According to DFT-PBEsol, La3YAl4O12 [Im-3m] (at 3 GPa) has a lowest optical phonon at the zone centre (negative if imaginary) of -137.9 cm⁻¹.
According to PET-OMat-S (machine-learned potential), Ti6NiZn [Pm-3] has a lowest optical phonon at the zone centre (negative if imaginary) of 138.4 cm⁻¹.
According to PET-OMat-S (machine-learned potential), Cu3Ru [R-3m] has a lowest optical phonon at the zone centre (negative if imaginary) of 80.19 cm⁻¹.
According to DFT-PBE, β-silicon carbide (-1% (111) biaxial strain) has a lowest optical phonon at the zone centre (negative if imaginary) of 783.7 cm⁻¹, a mean electronic relative permittivity of 6.933, a long-wavelength refractive index (mean over directions) of 2.633 and a birefringence (extraordinary less ordinary index) of 0.019. Measurements on unstrained SiC (F-43m) find an electronic permittivity of 6.52. Measurements on unstrained SiC (cubic, F-43m) find a refractive index of 2.65 (at 589 nm). Measurements on unstrained SiC (phase not stated) find a size of the birefringence of 0.043 (single crystal, at 589 nm).
According to DFT-PBE, Al2InNP2 [P3m1] has a lowest optical phonon at the zone centre (negative if imaginary) of 62.53 cm⁻¹.
At the DFT-PBEsol level, a 2D sheet of sodium tetrachlorobismuthate (NaBiCl4) shows a lowest optical phonon at the zone centre (negative if imaginary) of 41.90 cm⁻¹.
According to PET-MAD-S 1.6+D3(BJ) (machine-learned potential), a sheet of WSTe (+1% biaxial strain in its plane) has a lowest optical phonon at the zone centre (negative if imaginary) of 148.9 cm⁻¹.
At the PBE+D3(BJ) level, AsAl2BN4 [Cm] shows a lowest optical phonon at the zone centre (negative if imaginary) of 96.57 cm⁻¹.
At the DFT-PBEsol level, orthorhombic ruthenium diboride (-2.4% strain applied along the [100] axis) shows a lowest optical phonon at the zone centre (negative if imaginary) of 143.6 cm⁻¹.
At the MACE-MPA-0+D3(BJ) (machine-learned potential) level, magnesium germanium nitride (MgGeN2) [R3m] shows a lowest optical phonon at the zone centre (negative if imaginary) of 142.7 cm⁻¹.
At the PET-OMAD-S (machine-learned potential) level, InB2AsBi2 [Cm] shows a lowest optical phonon at the zone centre (negative if imaginary) of 20.53 cm⁻¹.
At the DFT (LDA) level, Cs3RbBrICl2 [P4/mmm] shows a lowest optical phonon at the zone centre (negative if imaginary) of 18.00 cm⁻¹.
According to DFT-PBEsol, Rb2TeF6 [Fm-3m] has a lowest optical phonon at the zone centre (negative if imaginary) of 21.68 cm⁻¹.
According to DFT-PBEsol, TlScSe2 [R-3m] (-3.6% strain applied along the [0001] axis) has a lowest optical phonon at the zone centre (negative if imaginary) of 56.15 cm⁻¹.
At the DFT (LDA) level, AlGaS3 [R32] shows a lowest optical phonon at the zone centre (negative if imaginary) of 102.6 cm⁻¹.
At the DFT (r2SCAN) level, a 2D sheet of hafnium ditelluride (HfTe2) shows a lowest optical phonon at the zone centre (negative if imaginary) of 87.62 cm⁻¹.